At the PET-OMAD-S (machine-learned potential) level, the zinc oxide ZnO (+0.8% biaxial strain in the (11-20) plane) shows a volume per atom of 11.9 Å3/atom. Experimentally, unstrained ZnO (P63mc) has a volume of 11.90 Å³/atom (293 K, diffraction).
At the PBEsol level, Al6As5Sb in P-4m2 (at 3 GPa) (remark: without LO-TO splitting) shows a maximum zone-center phonon frequency (no LO-TO splitting) of 391 cm^-1.
According to r2SCAN, the palladium gold indium antimonide PdAu2InSb in P3m1 (on the lattice of PdNi2InSb) (remark: without LO-TO splitting) has a maximum zone-center phonon frequency (no LO-TO splitting) of 253 cm^-1.
At the r2SCAN level, the yttrium copper phosphide YCuP in P-62m (on the lattice of YRuP) shows a theoretical bandgap of 0.00 eV.
At the HSE06 level, the barium lanthanum copper oxide BaLaCuO4 in I4mm (remark: doubtful: it relaxed to a cell whose proportions differ from the given one's by over 8%) shows a theoretical bandgap of 0.00 eV.
At the LDA level, intermetallic ZrIrCu in Cmcm shows a volume per atom of 15.7 Å3/atom.
According to MACE-MPA-0 (machine-learned potential), CV2 in P-3m1 has a volume per atom of 10.9 Å3/atom. As measured, CV2 (Pbcn) has a volume of 10.99 Å³/atom (diffraction).
According to HSE06, intermetallic TaMn4Ru in F-43m (+1% biaxial strain in the (111) plane) has a volume per atom of 12.2 Å3/atom.
At the LDA level, the rubidium potassium lanthanum bromide RbK2LaBr6 in R3 shows a volume per atom of 37.4 Å3/atom.
According to HISS, intermetallic RhPb2 in I4/mcm (on the lattice of RhSn2) has a wavenumber of the lowest-lying optical phonon at the Brillouin zone centre (negative if imaginary) of 87.90 cm^-1.
According to HISS, Al3GaP2AsSb in Pmm2 has a K0 of 81 GPa.
At the HSE06 level, intermetallic ZrAgZn4 in F-43m (remark: without LO-TO splitting) shows a maximum zone-center phonon frequency (no LO-TO splitting) of 275 cm^-1.